Simulation summary

WMoS4, freestanding sheet, ε_biax = +1.5% in plane by GFN1-xTB (tight binding) (remark: without LO-TO splitting) -> highest-frequency Γ mode without LO–TO splitting 423 1/cm
SnGeO4 [Cmmm], +1.5% shear strain between [010] and [001] by PBEsol (remark: without LO-TO splitting) -> highest-frequency Γ mode without LO–TO splitting 731 1/cm
ZrSn4Ge3 [P3m1] by GFN1-xTB (tight binding) (remark: without LO-TO splitting) -> highest-frequency Γ mode without LO–TO splitting 350 1/cm
BiTaBa6Na2O12 [R-3] by MACE-MPA-0+D3(BJ) (machine-learned potential) (remark: without LO-TO splitting) -> highest-frequency Γ mode without LO–TO splitting 656 1/cm
InCuAsCl [R3m] by MACE-MPA-0 (machine-learned potential) (remark: without LO-TO splitting) -> highest-frequency Γ mode without LO–TO splitting 223 1/cm
C15 V2Zr [Fd-3m], +2.4% biaxial (001) strain at constant perpendicular cell length by r2SCAN (remark: without LO-TO splitting) -> highest-frequency Γ mode without LO–TO splitting 186 1/cm
SnGaNi6 [P-6m2] by SevenNet-l3i5 (machine-learned potential) (remark: without LO-TO splitting) -> highest-frequency Γ mode without LO–TO splitting 278 1/cm
Ag2Mg [Cmcm], pressurized to 12 GPa by EAM (force field) (remark: without LO-TO splitting) -> highest-frequency Γ mode without LO–TO splitting 373 1/cm
ScAlN2 [P4/mmm], -0.8% biaxial strain in the (110) plane by PBE (remark: without LO-TO splitting) -> highest-frequency Γ mode without LO–TO splitting 632 1/cm
CoNiAl2 [P4/mmm], at 6 GPa by EAM (force field) (remark: without LO-TO splitting) -> highest-frequency Γ mode without LO–TO splitting 386 1/cm
HgCdPCl [Pmm2], +1.2% isotropic strain within the (010) plane by MACE-MPA-0 (machine-learned potential) (remark: without LO-TO splitting) -> highest-frequency Γ mode without LO–TO splitting 367 1/cm
V4GeSi7 [C2] by PET-OMat-S (machine-learned potential) (remark: without LO-TO splitting) -> highest-frequency Γ mode without LO–TO splitting 460 1/cm
ZrSe2 [P-3m1] by CHGNet 0.3.0+D3(BJ) (machine-learned potential) (remark: without LO-TO splitting) -> highest-frequency Γ mode without LO–TO splitting 192 1/cm
NbTaC2 [P4/mmm], -0.75% strain applied along the [110] axis by WC (remark: without LO-TO splitting) -> highest-frequency Γ mode without LO–TO splitting 618 1/cm
AlGa5P6 [C222], -1.2% isotropic strain within the (001) plane by PBEsol (remark: without LO-TO splitting) -> highest-frequency Γ mode without LO–TO splitting 448 1/cm
Hg5STe4 [R3m] by Stillinger-Weber (force field) (remark: without LO-TO splitting) -> highest-frequency Γ mode without LO–TO splitting 312 1/cm
Zn4BaSi3 [P4/mmm] by PBE (remark: without LO-TO splitting) -> highest-frequency Γ mode without LO–TO splitting 343 1/cm
ZrGeTe [P4/nmm], -2.4% strain applied along the [001] axis by LDA (remark: without LO-TO splitting) -> highest-frequency Γ mode without LO–TO splitting 254 1/cm
HfTiV2O8 [P2] by MACE-MPA-0 (machine-learned potential) (remark: without LO-TO splitting) -> highest-frequency Γ mode without LO–TO splitting 750 1/cm
lead difluoride [Fm-3m] by PBE (remark: doubtful; without LO-TO splitting) -> highest-frequency Γ mode without LO–TO splitting 232 1/cm; vs measured: highest zone-centre phonon 257 cm⁻¹ (300 K, Raman scattering)
ZrHf3C3P [Pmmm] by MACE-MPA-0 (machine-learned potential) (remark: without LO-TO splitting) -> highest-frequency Γ mode without LO–TO splitting 560 1/cm
VZrHfN3 [P3m1] by SevenNet-l3i5 (machine-learned potential) (remark: without LO-TO splitting) -> highest-frequency Γ mode without LO–TO splitting 562 1/cm
CuPt-ordered In2PAs [R3m] by PBE (remark: without LO-TO splitting) -> highest-frequency Γ mode without LO–TO splitting 291 1/cm
SnPbSr2O6 [P4/mmm] by SevenNet-0 (machine-learned potential) (remark: without LO-TO splitting) -> highest-frequency Γ mode without LO–TO splitting 684 1/cm
wurtzite GaN [P63mc], on the lattice of AlN by LDA (remark: without LO-TO splitting) -> highest-frequency Γ mode without LO–TO splitting 777 1/cm; vs measured: unstrained GaN (P63mc): highest zone-centre phonon 692 cm⁻¹ (300 K, inelastic x-ray scattering)
CaCs2H2Cl2 [P4/mmm] by PBE+D3(BJ) (remark: without LO-TO splitting) -> highest-frequency Γ mode without LO–TO splitting 829 1/cm
ZnCdSe2 [P-4m2] by PET-OMAD-S (machine-learned potential) (remark: without LO-TO splitting) -> highest-frequency Γ mode without LO–TO splitting 201 1/cm
NaAlSi [P4/nmm], +2.25% biaxial strain in the (001) plane by PET-OMat-S (machine-learned potential) (remark: without LO-TO splitting) -> highest-frequency Γ mode without LO–TO splitting 367 1/cm
Hf2NS [Pmm2] by MACE-MPA-0 (machine-learned potential) (remark: without LO-TO splitting) -> highest-frequency Γ mode without LO–TO splitting 353 1/cm
BST50 [Cm], +1.5% isotropic strain within the (001) plane by PBEsol (remark: without LO-TO splitting) -> highest-frequency Γ mode without LO–TO splitting 730 1/cm
GaIn3P4 [P-43m] by PBE (remark: without LO-TO splitting) -> highest-frequency Γ mode without LO–TO splitting 317 1/cm
chalcopyrite zinc tin phosphide by PBEsol (remark: without LO-TO splitting) -> highest-frequency Γ mode without LO–TO splitting 350 1/cm